| Crystal | Symmetry | Case | experiment | Functional | Remark | Result |
|---|---|---|---|---|---|---|
| Ga5SbSe4Te5 | Cm | - | - | MACE-MPA-0 (machine-learned potential) | doubtful: it relaxed to a cell whose proportions differ from the given one's by over 8% | bulk modulus 18 GPa |
| CrNbO4 | Cmmm | - | - | PBEsol | - | net moment 0.50 μB per atom |
| anti-NiAs-type NNb | - | ε_[0001] = +2%, uniaxial | - | r2SCAN | - | density of states within about 0.2 eV of the Fermi level 0.178 states/eV per atom; mean Fermi velocity 3.957 10⁵ m/s; energy relative to the unstrained cell 7.438 meV/atom; uniaxial stress, positive in tension 11.27 GPa |
| Ga4SeTe3 | P-3m1 | P-3m1 chemical order, 0% hetero-pairs | - | PBE+D4 | doubtful: it includes the strain energy of another functional's geometry | energy of formation -0.33 eV per atom |
| Fe7Co | P2/m | - | - | r2SCAN | - | net moment 2.47 μB per atom |
| Cd3MgO6Zn2 | P31m | ε_[11-20] = +0.5%, uniaxial | - | PBEsol | - | volume 13.9 Å³ per atom |
| Hf3O8Zr | I-42m | biaxial ε∥ = -2.4%, (100) plane | - | PET-OMAD-S (machine-learned potential) | - | energy relative to the unstrained cell 17.41 meV/atom; mean in-plane stress, positive in tension -11.45 GPa |
| ReS4Tl | I41/amd | - | - | PBE0@PBE | - | calculated smallest direct gap 2.528 eV |
| NiRu | R-3m | +1.5% (0001) biaxial strain, out-of-plane dimension fixed | - | AM05 | - | calculated band gap 0.00 eV |
| AsIn2P | R3m | biaxial ε∥ = +1.2%, (0001) plane | - | PET-OMAD-S (machine-learned potential) | - | energy relative to the unstrained cell 3.003 meV/atom; mean in-plane stress, positive in tension 1.437 GPa |
| InBAs2 | P-4m2 | +4.5% biaxial strain in the (001) plane, other dimensions held | - | PET-OMAD-S (machine-learned potential) | without LO-TO splitting | top optical phonon 522 cm⁻¹ |
| EuGaNi2Si | I4mm | - | - | PBE | - | volume 16.7 Å³ per atom |
| Hg4S7SeZn4 | P3m1 | lattice fixed to that of Cd4Zn4S7Se | - | PBE | - | mean distance to the nearest neighbour 2.438 Å; mean distance from the Hg site to its 4 nearest neighbours 2.545 Å |
| Ca2CuFeO4 | P4/mmm | biaxial ε∥ = +3.6%, (001) plane | - | SevenNet-l3i5 (machine-learned potential) | - | volume 13.2 Å³ per atom |
| BiCl3 | - | sheet | - | HSE06@PBE | - | calculated band gap 4.33 eV |
| α-Sr2VO4 | I4/mmm | - | a = 3.837, c = 12.576 Å (K2NiF4 type, powder, X-ray and neutron diffraction) | r2SCAN | - | density 5.241 g/cm³; mean distance to the nearest neighbour 2.100 Å; lattice constant a 3.804 Å; lattice constant c 12.71 Å; mean distance from the V site to its 6 nearest neighbours 1.935 Å |
| CCa2P2Y2 | P-6m2 | - | - | r2SCAN | doubtful | density of states within about 0.2 eV of the Fermi level 0.065 states/eV per atom |
| MoTe4W | C2/m | - | - | HSE06@PBE | - | calculated smallest direct gap 1.417 eV |
| orthorhombic tridymite (O2Si) | C2221 | biaxial ε∥ = +1.5%, (001) plane | - | PBEsol | - | energy relative to the unstrained cell 0.790 meV/atom; mean in-plane stress, positive in tension 0.840 GPa |
| HgSeTe2Zn2 | P3m1 | 2 GPa | - | PBEsol | - | lowest optical phonon at the zone centre (negative if imaginary) 18.09 cm⁻¹ |
| Ba2ZnOsO6 | Fm-3m | at 3 GPa | - | PBEsol | - | density of states within about 0.2 eV of the Fermi level 0.480 states/eV per atom; spin polarisation near the Fermi level 79.81 %; largest spin moment on one atom 0.778 μB |
| HgS2SbSe | - | 2D form | - | PBEsol | - | lattice constant a 6.475 Å; lattice constant b 6.525 Å; mean distance to the nearest neighbour 2.415 Å; height between the outermost atoms 5.306 Å |
| As2Cu3I2Ta | Cmm2 | biaxial ε∥ = -1.5%, (010) plane | - | PBEsol | - | volume 23.4 Å³ per atom |
| Ca2NbO6Sc | P4/mmm | - | - | PBEsol | - | volume 12.8 Å³ per atom |
| cuprite (Cu2O) | - | - | C11 121 GPa, C12 100.3 GPa (pulse-echo), C44 10.9 GPa (4 K, ultrasonic pulse echo) | PET-OMAD-S+D3(BJ) (machine-learned potential) | - | elastic constant C11 136.9 GPa; elastic constant C12 141.6 GPa; elastic constant C44 7.49 GPa |
| Cu2NiPt | Pmm2 | - | - | PBE | - | density of states within about 0.2 eV of the Fermi level 0.995 states/eV per atom; mean Fermi velocity 2.709 10⁵ m/s; largest spin moment on one atom 0.170 μB; Drude plasma energy (mean over directions) 4.938 eV; resistivity times mean free path, ρλ (mean over directions) 8.365 10⁻¹⁶ Ω m² |
| Ge3N8Si3 | P-6 | ε_[11-20] = -2%, uniaxial | - | PBEsol | - | lattice constant c 3.001 Å; density 4.360 g/cm³; mean distance to the nearest neighbour 1.761 Å; shortest distance from N to its first shell of neighbours 1.726 Å; longest distance from N to its first shell of neighbours 1.854 Å; mean transverse strain 0.571 % |
| RbK5I6 | C2/m | - | - | MACE-MPA-0+D3(BJ) (machine-learned potential) | without LO-TO splitting | top optical phonon 128 cm⁻¹ |
| CoNiSi4 | R-3m | biaxial ε∥ = +1%, (10-10) plane | - | PET-MAD-S 1.6 (machine-learned potential) | - | energy relative to the unstrained cell 2.235 meV/atom; mean in-plane stress, positive in tension 2.750 GPa |
| NaNbO3 | R3m | -0.8% uniaxial strain along [0001] | - | PBEsol | - | energy relative to the unstrained cell 0.526 meV/atom; uniaxial stress, positive in tension -1.343 GPa |
| ZrRuN2 | R-3m | - | - | MACE-MPA-0 (machine-learned potential) | - | volume 10.9 Å³ per atom |
| Fe6CoPdNi2 | P4mm | +3% uniaxial strain along [100] | - | PET-OMat-S (machine-learned potential) | - | energy relative to the unstrained cell 2.797 meV/atom; uniaxial stress, positive in tension 2.409 GPa |